Computed values

[PBEsol] gamma-TiCu [P4/nmm], +3% biaxial strain in the (001) plane, other dimensions held: calculated band gap = 0.00 eV
[PBE] rhombohedral GeSe: calculated band gap = 0.28 eV [lab value: GeSe (Pnma): band gap 1.13 eV (single crystal, room-temperature absorption)]
[r²SCAN] C3NbTi2 [P-3m1]: calculated band gap = 0.00 eV
[PBE] B2 RuAl [Pm-3m], at 5 GPa: calculated band gap = 0.00 eV [lab value: RuAl (Pm-3m) at ambient pressure: band gap 0 eV (metallic, no gap)]
[PBEsol] cubic BAs [F-43m], -1.6% biaxial strain in the (111) plane: calculated band gap = 0.98 eV [lab value: unstrained BAs (zincblende, F-43m): band gap 1.82 eV]
[PBEsol] AlNaSi [P4/nmm], +2% biaxial strain in the (001) plane, other dimensions held: calculated band gap = 0.00 eV [lab value: unstrained AlNaSi (P4/nmm): band gap 0 eV (a metal, no gap)]
[HSE06] Hg4Te3S [P-43m]: calculated band gap = 0.00 eV
[r²SCAN] AuCuInSb [P3m1]: calculated band gap = 0.00 eV
[BLYP] rutile SnO2 [P42/mnm], started as Pnnm: calculated band gap = 0.36 eV [lab value: band gap 3.6 eV (300 K, optical)]
[LDA] CdSe2Zn [P-4m2]: calculated band gap = 0.67 eV [lab value: CdSe2Zn (alloy, F-43m): band gap 2.1 eV (experimental value quoted from Adachi's 2009 compilation)]
[HSE06] GeMg8Sn3 [Pm-3m]: calculated band gap = 0.39 eV
[WC] BP [Fm-3m]: calculated band gap = 0.00 eV [lab value: BP (zinc blende, F-43m): band gap 2.0 eV]
[SCAN] zinc-blende InP [F-43m], at 4 GPa: calculated band gap = 1.29 eV [lab value: InP (zincblende, F-43m) at ambient pressure: band gap 1.34 eV (300 K)]
[HSE06@PBE] O4SiSn [Cmmm], on the lattice of SnGeO4: calculated band gap = 2.94 eV
[optB88-vdW] α-Ta, -1.5% biaxial strain in the (001) plane: calculated band gap = 0.00 eV [lab value: unstrained Ta (Im-3m): band gap 0 eV (a metal, no gap)]
[PBEsol] MoP3ReTa [P-6]: calculated band gap = 0.00 eV